r²SCAN gives body-centered orthorhombic BeH2 a volume of 7.8 Å³ per atom. In the lab, it shows a volume of 8.09 Å³/atom (diffraction).
optB86b-vdW gives cubic Sc2O3 [Ia-3, #206] a volume of 11.9 Å³ per atom. In the lab, it shows a volume of 11.92 Å³/atom (diffraction).
r²SCAN predicts that Lu5Ge3 [P6_3/mcm, #193] has a volume of 22.8 Å³ per atom.
HSE predicts that B2 CoAl [Pm-3m] has a volume of 11.9 Å³ per atom.
B3LYP gives Ba4Ga4SnSe12 [P-42_1c, #114] a volume of 31.5 Å³ per atom. When it is measured, the volume is 28.69 Å³/atom (153 K, diffraction).
HSE06+D3 predicts that Be4B [P4/nmm] has a volume of 7.4 Å³ per atom. As measured, it has a volume of 8.00 Å³/atom (diffraction).
MACE-MPA-0 (a learned potential that was trained on PBE), at its own relaxed structure and not DFT's gives LiNO3 [R-3c] a volume of 10.3 Å³ per atom.
HSE06+D3 predicts that KIO4 [I41/a] has a volume of 16.7 Å³ per atom. In the lab, it shows a volume of 17.49 Å³/atom (diffraction).
r2SCAN+D4 predicts that scheelite-type PbWO4 has a volume of 15.0 Å³ per atom. Measurements on it find a volume of 14.89 Å³/atom (diffraction).
optB88-vdW gives InSb2S4Cl [C2/m] a volume of 24.8 Å³ per atom. Experimentally, it has a volume of 24.32 Å³/atom (293 K, diffraction).
r2SCAN0 gives rutile ZnF2 a volume of 11.3 Å³ per atom. Measurements on it find a volume of 11.56 Å³/atom (diffraction).
optB88-vdW gives Ni3Si [Pm-3m, #221] a volume of 10.8 Å³ per atom.
PBE+D3 predicts that LaTi2Al20 [Fd-3m, #227] has a volume of 16.8 Å³ per atom. In experiments on LaTi2Al20 (Fd-3m), the volume is 17.52 Å³/atom (298 K, diffraction).
r2SCAN+D4 gives NaAsSe2 [Pbca] a volume of 26.1 Å³ per atom. Experimentally, it has a volume of 26.13 Å³/atom (diffraction).
GGA-PBEsol gives CrB-type ScSi [Cmcm, #63] a volume of 17.6 Å³ per atom.
GGA-PBEsol predicts that SrHfO3 [Pnma] has a volume of 13.5 Å³ per atom.
GGA-PBEsol gives Mg3Al2Si3O12 [Ia-3d] a volume of 9.4 Å³ per atom. When it is measured, the volume is 9.36 Å³/atom (30 K, diffraction).
GGA-PBE gives CdP4 [P21/c] a volume of 21.1 Å³ per atom. In experiments on it, the volume is 20.67 Å³/atom (diffraction).
B3LYP predicts that Li(H2SeO3)(HSeO3) [Pc] (remark: it relaxed far from the starting structure) has a volume of 12.5 Å³ per atom. In the lab, Li(H2SeO3)(HSeO3) (Pc) shows a volume of 10.82 Å³/atom (diffraction).
AM05 predicts that hcp Ti has a volume of 16.8 Å³ per atom. As measured, Ti (P63/mmc) has a volume of 17.66 Å³/atom (diffraction).
r2SCAN+D4 gives Pb2V2O5(SeO3)2 [P-1, #2] a volume of 14.0 Å³ per atom. In the lab, it shows a volume of 14.04 Å³/atom (293 K, diffraction).
r²SCAN gives filled skutterudite LaRu4P12 a volume of 15.5 Å³ per atom.
LAK gives CaSnO3 [Pnma] a volume of 12.7 Å³ per atom. Experiment gives CaSnO3 (Pnma) a volume of 12.42 Å³/atom (diffraction).
r2SCAN+D4 predicts that rock-salt KCl [Fm-3m] has a volume of 30.8 Å³ per atom. When it is measured, the volume is 31.08 Å³/atom (298 K, diffraction).